DFT results

Within DFT (r2SCAN), Ni₃VW₂O₁₂ (space group P2/c) is found to have a mean atomic volume of 10.3 Å^3/atom.

Within r²SCAN+rVV10, stibnite Sb2S3 (space group Pnma) is found to have a mean atomic volume of 24.7 Å^3/atom. When it is measured, the volume is 24.41 Å³/atom (diffraction).

Within DFT (r2SCAN), Zr₃Sn₂B₄ (space group P3̄m1) is found to have a mean atomic volume of 14.6 Å^3/atom.

K4PdPtAs4 (space group C2/m) was studied in r²SCAN+rVV10, where its mean atomic volume equals 27.4 Å^3/atom.